When a 2D sheet of alpha-GaGeTe (1 layer thick) is calculated with DFT-HSE06, the calculated bandgap is 1.58 eV.

Experiment gives LiInO2 (I41/amd) an optical gap of 4.0 eV (from a Tauc plot, at an unstated temperature, by diffuse reflectance, on a powder). When tetragonal LiInO2 is calculated with HSE06@PBE, the calculated bandgap is 3.27 eV.

We ran PBE0@PBE on a sheet of GeSiP2 (Cm) (1 layer) and found that its calculated bandgap is 3.10 eV.

We ran DFT-r2SCAN on the (11-20) surface of SiC3 (No. 160) (thickness t = 4.2 Å) and found that its calculated bandgap is 0.70 eV.

We ran PBE+D3(BJ) on a 2D sheet of WReS2Te2 (No. 6) (1 layer thick) and found that its calculated bandgap is 0.00 eV.

In the lab, bulk C (diamond II, Fd-3m) shows a band gap of 5.47 eV. We ran DFT-r2SCAN on the (110) surface of diamond (C) (slab thickness 6.3 Å, H-passivated) and found that its calculated bandgap is 2.69 eV.

We ran DFT (LDA) on the (110) surface of FePtNi2 (No. 47) (thickness t = 8.3 Å) and found that its calculated bandgap is 0.00 eV.

We ran revPBE+D3(BJ) on In3Al2As2Sb3 (No. 160) and found that its calculated bandgap is 0.00 eV.

We ran DFT-HSE06 on a sheet of SnSTe and found that its calculated bandgap is 0.00 eV.

Experimentally, Cs2CdCl4 (Ruddlesden-Popper n=1, I4/mmm) has an optical gap of 4.91 eV (nanostructure, 11 nm, diffuse reflectance UV-vis). When Ruddlesden–Popper Cs2CdCl4 is calculated with PBE0@PBE, the calculated bandgap is 5.12 eV.

We ran DFT-PBE on a sheet of HfSeS (P3m1) (4 layers) and found that its calculated bandgap is 0.60 eV.

We ran WC on a 2D sheet of PbBrI (No. 156) (2L) and found that its calculated bandgap is 2.49 eV.